Calculated properties

## Y₂SnN (space group #194)
SG4 results
theoretical bandgap energy: 0.00 eV

## wolframite-type NiWO₄, ↑↓↑↓ spin order
GW (G0W0 from r2SCAN) results
theoretical bandgap energy: 3.11 eV
measured: NiWO4 (monoclinic wolframite, P2/c): band gap 3.0 eV (powder, 300 K, optical absorption)

## BaOsGeO₆ (space group #149), shear strain of +3.6% between the [11̄00] and [112̄0] directions
SCAN0 results
remark: doubtful
theoretical bandgap energy: 2.61 eV

## CrPt₇ (space group #139), -3% [001] uniaxial strain
PBEsol+DMFT results
largest persistent d-electron local moment in the paramagnet: 3.319 μB
max. instantaneous d moment: 3.603 μB

## RhCu5 (space group Cmmm)
DFT-PBEsol results
remark: without LO-TO splitting
highest phonon wavenumber at q = 0 (without LO–TO splitting): 262 cm-1

## Sc2FeVO6 (space group R3), -0.8% biaxial strain in the (0001) plane
DFT-HSE06 results
remark: doubtful
theoretical bandgap energy: 2.10 eV

## Ca₃GeO₅ (space group #215), -1.5% biaxial strain parallel to (001)
DFT-PBEsol results
remark: doubtful
direction-averaged hole mass mh (harmonic mean): 1.874 mₑ

## Ag₈Co (space group #139)
SevenNet-l3i5 (machine-learned potential) results
remark: not the ground state
bulk modulus B0: 110 GPa